DFT results

- Pb₃SnS₄ [Cmmm, No. 65], at 3 GPa: PET-OMat-S (machine-learned potential) volume per atom 25.2 Å^3/atom
- AuGa [P2₁/m, No. 11], on the lattice of AuAl: DFT-LDA density of states within about 0.2 eV of the Fermi energy 0.243 states/eV per atom
- LaH2Br [R-3m], +2.25% shear strain between [11-20] and [0001]: revM06 calculated E_g (direct) 5.434 eV
- Co₅Al₆ [Immm, No. 71]: DFT (PBEsol) softest optical mode frequency at q = 0 (negative if unstable) 152.6 1/cm
- 4Hb-TaSe₂ [P6₃/mmc, No. 194], -2.4% uniaxial strain along [11-20]: rev-vdW-DF2 volume per atom 21.4 Å^3/atom; vs experimental value: unstrained TaSe2 (P63/mmc): volume = 21.75 Å³/atom (diffraction)
- AgAuGa8 [C222]: MS2 (remark: doubtful: it includes the strain energy of another functional's geometry) formation energy from the elements -0.05 eV atom⁻¹
- SnZn3Se4 [I4/mmm]: PET-OMat-S (machine-learned potential) softest optical mode frequency at q = 0 (negative if unstable) -70.68 1/cm
- NiO [R-3m, No. 166], +1.5% uniaxial strain along [1-100]: TM (remark: doubtful) m_h* (harmonic average over directions) 0.902 m_e; vs experimental value: unstrained NiO (rocksalt, Fm-3m): hole mass = 6 m_e
- Ag2HgSiS4 [Pmn21], -3% biaxial strain in the (001) plane: hybrid DFT (HSE06) strong-absorption onset (α = 10 μm⁻¹) 3.278 eV, reflectivity at 589 nm 19.75 %, 589 nm refractive index 2.599, extinction coefficient k at 589 nm 0.037, 193 nm refractive index 2.413, extinction coefficient k at 193 nm 1.273
- YPd₂In₃ [P6/mmm, No. 191]: DFT (PBEsol) density of states within about 0.2 eV of the Fermi energy 0.414 states/eV per atom, G_H 45.44 GPa, polycrystalline Young's modulus (Hill) 118.7 GPa, elastic modulus C11 141.7 GPa, elastic modulus C12 65.83 GPa, elastic modulus C13 81.05 GPa
- Rb₄ZrTiBi₄ [I222, No. 23]: r2SCAN+SOC volume per atom 44.2 Å^3/atom
- Cu₆Si [P4/mmm, No. 123]: DFT-LDA calculated electronic band gap 0.00 eV
- Pt₃Ag₇ [C2/m, No. 12], +0.75% biaxial strain in the (001) plane: PET-OMAD-S (machine-learned potential) elastic strain energy 0.987 meV atom⁻¹, average in-plane stress (σ_xx + σ_yy)/2 (tensile > 0) 1.313 GPa
- UFe₄Si₄ [I4/m, No. 87], +3.6% biaxial strain in the (001) plane: DFT (PBEsol) (remark: not the ground state) volume per atom 13.6 Å^3/atom
- ordered GaSe₀.₇₅S₀.₂₅ [Cm, No. 8], +2.25% shear strain between [010] and [100]: PBEsol+D3(BJ) m_h* (harmonic average over directions) 0.292 m_e
- Lu2Se3 [R-3], on the lattice of Sc2Se3: DFT (r2SCAN) m_h* (harmonic average over directions) 0.339 m_e